Computed values

fct PtCo; PBEsol; mean atomic volume 12.9 Å³/atom; vs experiment: volume = 13.34 Å³/atom (diffraction)
β-SiC, (110)-oriented surface, H-terminated 7.7 Å slab; HSE06@PBE; E_vac − E_CBM 2.67 eV
GdS (Fm-3m, No. 225), (110)-oriented surface, t_film = 9.8 Å; PBEsol (remark: not the ground state); maximum site-projected spin moment 6.843 μ_B
Mg2PCl (R3m, No. 160), substitutional S impurity at the Cl site, 1 of 7 replaced; PBE; energy of substitution 0.14 eV
WZ GaAs, (10-10)-oriented surface, t_film = 10.4 Å; PBE; valence band maximum below the vacuum level 4.87 eV; vs experiment: GaAs (F-43m): ionisation energy = 5.47 eV (vacuum-cleaved surface)
Sn2GeSTe2 (P3m1, No. 156), substitutional Bi impurity at the Ge site, 1 of 4 replaced; LDA; theoretical maximum gap around the Fermi energy 0.373 eV; theoretical energy of the lowest unoccupied state relative to the highest occupied state 0.000 eV
alpha-SrSi2, (001)-oriented surface, t_film = 8.1 Å; PBEsol; surface energy per unit area 0.97 J/m²
CoRh (P6_3/mmc, No. 194), (10-10)-oriented surface, t_film = 4.5 Å; PET-OMat-S (machine-learned potential); surface energy per unit area 1.98 J/m²
Fe3CoNi4 (Pm); PBEsol; density of states within about 0.4 eV of the Fermi energy 1.057 states/eV per atom; spin polarization around the Fermi energy -42.19 %; maximum site-projected spin moment 2.495 μ_B; enthalpy of mixing ΔH_mix from the Amm2 end members Fe3Co5 and Fe3Ni5 -7.973 meV atom⁻¹
SnPtS2Te2 (Cm), neutral Sn-on-Te antisite (site 1 of 3), 24-atom cell, from the pure elements; PBE (remark: doubtful: it includes the strain energy of another functional's geometry); ΔEf 0.21 eV
wurtzite AlP (P6_3mc, No. 186), (11-20)-oriented surface, t_film = 5.8 Å; PBEsol; E_vac − E_CBM 4.56 eV
8H-ZnS (P6_3mc, No. 186); PBEsol; lattice parameter a 3.786 Å; cell parameter along the c axis 24.76 Å; vs experiment: a = 3.82, c = 24.96 Å (8H)
ordered Hf0.5Zr0.5O2 (Pmn2_1, No. 31), neutral antisite Hf on the Zr sublattice, 24-atom supercell, elemental reference states; LDA (remark: doubtful: it includes the strain energy of another functional's geometry); ΔEf -0.30 eV
Hf3MoW2N6 (P3); MACE-MPA-0 (machine-learned potential); bulk modulus K 251 GPa
Sr (Im-3m, No. 229), (001)-oriented surface, t_film = 16.3 Å; PBEsol; surface energy per unit area 0.40 J/m²
WIn2Al4O12 (P1, No. 1); MACE-MPA-0+D3(BJ) (machine-learned potential); mean atomic volume 10.4 Å³/atom
CoMo, (101)-cut slab, approximately 8 Å thick, {111} in cubic notation; r2SCAN+SOC; workfunction 5.01 eV
ordered Al0.5Ga0.5N (P3m1, No. 156), (11-20)-oriented surface, t_film = 4.8 Å; HSE06@PBE; E_vac − E_CBM 3.59 eV
PtPdGeSi (P21/m), (010) surface, 5.4 Å film; PET-MAD-S 1.6 (machine-learned potential); surface energy per unit area 1.33 J/m²
Cu2Sb (P4/nmm, No. 129), neutral Sb vacancy defect, supercell size: 24 atoms, chemical potential limit: Sb-rich; AM05 (remark: doubtful: it includes the strain energy of another functional's geometry); ΔEf 2.05 eV
tetragonal HfO2, (100)-oriented surface, t_film = 10.8 Å; HSE06@PBE; theoretical smallest direct gap 5.533 eV; vs experiment: bulk HfO2 (phase not stated): smallest direct gap = 5.9 eV
ordered Cd0.5Hg0.5Te (Pmn2_1, No. 31); PBEsol; lattice parameter a 4.603 Å; lattice parameter b 7.961 Å; cell parameter along the c axis 7.556 Å; crystal density 6.816 g/cm3; mean nearest-neighbour distance 2.819 Å; closest atom–atom distance 2.817 Å
Ge2Sb2S5 (P-3m1, No. 164); LDA; formation energy from the elements -0.35 eV atom⁻¹
PdHfSi (Pnma, No. 62), (001)-oriented surface, t_film = 11.3 Å; r²SCAN (remark: doubtful: it includes the strain energy of another functional's geometry); surface energy per unit area 2.54 J/m²